First-principles data

At the MACE-MPA-0 (machine-learned potential) level, ordered Ga₀.₂Al₀.₈P₀.₆As₀.₄ [R3m, rhombohedral] shows a volume of 22 Å³/atom.
According to DFT-PBEsol, ordered LiCuSe₀.₅Te₀.₅ [P6̄m2, hexagonal] has an elastic constant C44 of 8.77 GPa, a Poisson's ratio (Hill average) of 0.349, a longitudinal speed of sound in a polycrystal of 3.524 km/s, a transverse speed of sound in a polycrystal of 1.698 km/s and an elastic Debye temperature of 217.1 K.
According to DSH, B₄PAsSb₂ [R3m, rhombohedral] has a calculated smallest direct gap of 1.998 eV.
At the r2SCAN+D3(BJ) level, PoSe₂ [C2/m, monoclinic] shows a mean distance from the Po site to its 2 nearest neighbours of 2.907 Å.
At the DFT (r2SCAN) level, calcium orthostannate [Imma, orthorhombic] shows a volume of 15 Å³/atom. Measurements on Ca2SnO4 (Pbam) find a volume of 13.02 Å³/atom (diffraction).
At the DFT (r2SCAN) level, Zn₂CdC₃N₆ [C2/m, monoclinic] shows a static dielectric constant of 15.
At the LAK level, ordered In₀.₈Ga₀.₂As [Imm2, orthorhombic] (remark: doubtful: it includes the strain energy of another functional's geometry) shows a formation energy of -0.4 eV/atom.
At the hybrid DFT (HSE06) level, Ag₂Cu [I4/mcm, tetragonal] (remark: without LO-TO splitting) shows a highest zone-center phonon frequency of 245 cm-1.
At the DFT (r2SCAN) level, α-PbO2-type germania (+5.4% shear deformation between [001] and [010]) (remark: without LO-TO splitting) shows a highest zone-center phonon frequency of 829 cm-1. When unstrained GeO2 (rutile, P42/mnm) is measured, the highest zone-centre phonon is 870 cm⁻¹ (single crystal, B2g, Raman).
At the DFT-PBEsol level, ordered Mg₃Ga₀.₅Al₀.₅ [P4/mmm, tetragonal] shows a formation energy of 0.0 eV/atom.
According to DFT-PBEsol, Hf₂Nb₂CN₂ [Imm2, orthorhombic] has a formation energy of -1.2 eV/atom.
At the DFT (r2SCAN) level, ordered ZnS₀.₅Te₀.₅ [P3m1, trigonal] (+2.4% (112̄0) biaxial strain, out-of-plane dimension fixed) shows a lowest optical phonon at the zone centre (negative if imaginary) of 30.34 cm⁻¹.
At the DFT-PBEsol level, Ga5P3Sb2 [I-4m2] shows an elastic constant C33 of 108.2 GPa, an elastic constant C44 of 49.61 GPa, a Poisson's ratio (Hill average) of 0.250, a Vickers hardness (empirical estimate) of 6.220 GPa, a longitudinal speed of sound in a polycrystal of 5.021 km/s and a transverse speed of sound in a polycrystal of 2.899 km/s.
According to mBEEF, MgBe2ZnSe3S [Cm] has a volume of 20 Å³/atom.
According to PET-OMat-S (machine-learned potential), ordered In₀.₂₅Ga₀.₇₅P₀.₂₅Sb₀.₇₅ [Pmm2, orthorhombic] (remark: without LO-TO splitting) has a highest zone-center phonon frequency of 287 cm-1.
At the rVV10 level, ZrV₂S₄Se₂ [P3̄m1, trigonal] (ε_biax = -1.5% in the (0001) plane) shows a net magnetic moment of 0.2 μB/atom.
According to hybrid DFT (HSE06), TlHgInCl₆ [P312, trigonal] has a lowest optical phonon at the zone centre (negative if imaginary) of 28.93 cm⁻¹.
According to rVV10, AuGaSSe [R3m, rhombohedral] has a calculated band gap of 0.0 eV.
At the hybrid DFT (HSE06) level, Ga₃Sn [Pm3̄m, cubic] shows a calculated band gap of 0.0 eV.
According to DFT-PBEsol, WCrO₄ [Immm, orthorhombic] (remark: doubtful: the cell's symmetry or starting geometry may have kept it from a lower structure) has a lattice constant a of 5.644 Å.
At the TM level, Rh₂Co₃Ni [C2/m, monoclinic] (uniaxial [001] strain of +1%) shows a density of states within about 0.2 eV of the Fermi level of 1.127 states/eV per atom, a spin polarisation near the Fermi level of -40.07 % and a largest spin moment on one atom of 1.925 μB.
According to DFT (r2SCAN), SrAuSn₂Si [I4mm, tetragonal] has a calculated band gap of 0.0 eV.
At the OFR2 level, SrAg₅ [F4̄3m, cubic] (under 1.5 GPa pressure) shows a volume of 20 Å³/atom. In experiments on SrAg5 (P6/mmm) at ambient pressure, the volume is 21.47 Å³/atom (diffraction).
According to DFT-PBEsol, Lu₂Al₂GaN₅ [R3̄m, rhombohedral] (uniaxial [11̄00] strain of -2.4%) has a calculated band gap of 0.9 eV.